DFT results

[DFT-LDA] Pb2Si3C3Sn2 (R3m): average volume per atom = 17.7 Å^3/atom
[SevenNet-0 (machine-learned potential)] YRe₂SiC (Cmcm, No. 63), +0.5% strain applied along the [001] axis: E_strained − E_unstrained = 0.157 meV per atom, tension-positive uniaxial stress = 0.623 GPa
[MACE-MPA-0 (machine-learned potential)] NaCu₇O₄ (C2/m, No. 12) (remark: without LO-TO splitting): ω_max(Γ) = 647 cm^-1
[PET-OMAD-S (machine-learned potential)] Ag₂HfMoO₆ (R3̄, No. 148): min. optical phonon freq. at Γ (imag. as negative) = 45.90 cm^-1
[SevenNet-l3i5 (machine-learned potential)] Rh3Co3Al2 (P-6m2): bulk modulus K = 187 GPa
[PBE0] SnSi₃ (P4̄m2, No. 115): calculated energy gap = 1.44 eV
[HSE06@PBE] La2S2Te (I4/mmm), at 4 GPa: calculated energy gap = 1.80 eV
[GGA-PBEsol] ZrNbCN (P4/mmm, No. 123), -1.5% strain applied along the [001] axis: cell parameter a = 3.212 Å, lattice parameter c = 4.410 Å, mass density = 7.671 g/cm^3, average nearest-neighbor distance = 2.205 Å, shortest Nb–neighbor distance in the first coordination shell = 2.205 Å, distance from Nb to its farthest first-shell neighbor = 2.271 Å
[GGA-PBEsol] LiMg₄As₃ (P6̄m2, No. 187): mass density = 3.207 g/cm^3, average nearest-neighbor distance = 2.652 Å, cell parameter a = 4.408 Å, lattice parameter c = 10.12 Å, average Li-site bond length (6 nearest neighbors) = 2.545 Å
[PBE0+D4] Cd₄Zn₂S₅Te (P3m1, No. 156), under 2 GPa: calculated energy gap = 1.82 eV
[GGA-PBE] ZrVN₂ (Pmm2, No. 25), at the lattice parameters of NbVN₂: average nearest-neighbor distance = 2.111 Å, average Zr-site bond length (6 nearest neighbors) = 2.213 Å
[PBE+D2] NbS2 (P-3m1): average volume per atom = 19.5 Å^3/atom
[GGA-PBEsol] Mn₃Ni₅ (Im3̄m, No. 229): E_f = 0.03 eV per atom
[r²SCAN] Ta2W3MoC6 (Cm): D(E) averaged from about 0.4 eV below to about 0.4 eV above E_F = 0.410 states/eV per atom
[r2SCAN+rVV10] 3R-MoSSe (remark: doubtful: it includes the strain energy of another functional's geometry): E_f = -0.89 eV per atom
[GGA-PBEsol] CrOCl, sheet: max. atomic spin moment m_s = 2.376 Bohr magnetons
[GGA-PBE] SnGe₃S₄ (Cmmm, No. 65): E_f = -0.24 eV per atom
[GGA-PBEsol] In₂NiSn (Fm3̄m, No. 225) (remark: doubtful: it includes the strain energy of another functional's geometry): E_f = 0.30 eV per atom
[r²SCAN] Li₂PdFeF₇ (Imma, No. 74): max. atomic spin moment m_s = 4.260 Bohr magnetons
[MS2] NiMn2SnO6 (R3), +3% biaxial strain in the (0001) plane, other dimensions held: total magnetic moment per atom = 0.60 Bohr magnetons per atom
[DFT-LDA] TaMoCo₄Ni₂ (Amm2, No. 38), biaxially strained by +0.8% in the (010) plane: distance from Ni to its farthest first-shell neighbor = 2.623 Å, strain perpendicular to the (010) plane = -0.627 %
[r²SCAN] Th₃Au₄ (R3̄, No. 148): cell parameter a = 13.80 Å, lattice parameter c = 6.288 Å, mass density = 14.26 g/cm^3, average nearest-neighbor distance = 3.019 Å
[DFT-LDA] AgSnF₆ (P1̄, No. 2), biaxially strained by -1.5% in the (001) plane: distance from Ag to its farthest first-shell neighbor = 2.077 Å, strain perpendicular to the (001) plane = 1.527 %
[GGA-PBEsol] yttrium(III) fluoride (P3̄m1, No. 164), under 12 GPa: average volume per atom = 12.8 Å^3/atom [expt.: YF3 (Pnma) at ambient pressure: volume 11.96 Å³/atom (diffraction)]
[GGA-PBEsol] Al₃BN₄ (P4̄3m, No. 215), under biaxial strain of +3.6% in the (001) plane, other dimensions fixed: orientationally averaged effective hole mass (harmonic average) = 0.767 m_e, E_strained − E_unstrained = 35.87 meV per atom, mean in-plane normal stress in the tension-positive convention = 16.30 GPa
[GLLB-SC] h-BN (P63/mmc): calculated lowest direct band-gap energy E_dir = 6.390 eV [expt.: BN (hexagonal (h-BN), P63/mmc): smallest direct gap 6.4 eV (film, 300 K, photocurrent spectroscopy)]
[GGA-PBEsol] BaSrHfTiO₆ (P4/mmm, No. 123): m_e* = 0.61 m_e
[rVV10] VMoTe₄ (P2/m, No. 10) (remark: doubtful): D(E) averaged from about 0.2 eV below to about 0.2 eV above E_F = 0.653 states/eV per atom
[GGA-PBEsol] HfZrC₂ (R3̄m, No. 166): mass density = 9.761 g/cm^3, average nearest-neighbor distance = 2.317 Å, cell parameter a = 3.282 Å, lattice parameter c = 16.07 Å, average Zr-site bond length (6 nearest neighbors) = 2.328 Å
[r²SCAN] LiGaC (F4̄3m, No. 216): orientationally averaged effective hole mass (harmonic average) = 0.277 m_e
[r2SCAN+D3(BJ)] AuBiF4 (Cmmm) (remark: doubtful): cell parameter a = 7.334 Å, lattice parameter c = 3.776 Å
[GGA-PBEsol] HfZrTi₂N₄ (Pmmm, No. 47), under biaxial strain of +1.6% in the (010) plane, other dimensions fixed: average nearest-neighbor distance = 2.191 Å, shortest Zr–neighbor distance in the first coordination shell = 2.190 Å, distance from Zr to its farthest first-shell neighbor = 2.255 Å